First-principles data

r²SCAN+rVV10 predicts that trigonal SbI3 has a volume of 41.2 Å³ per atom. As measured, it has a volume of 42.20 Å³/atom (diffraction).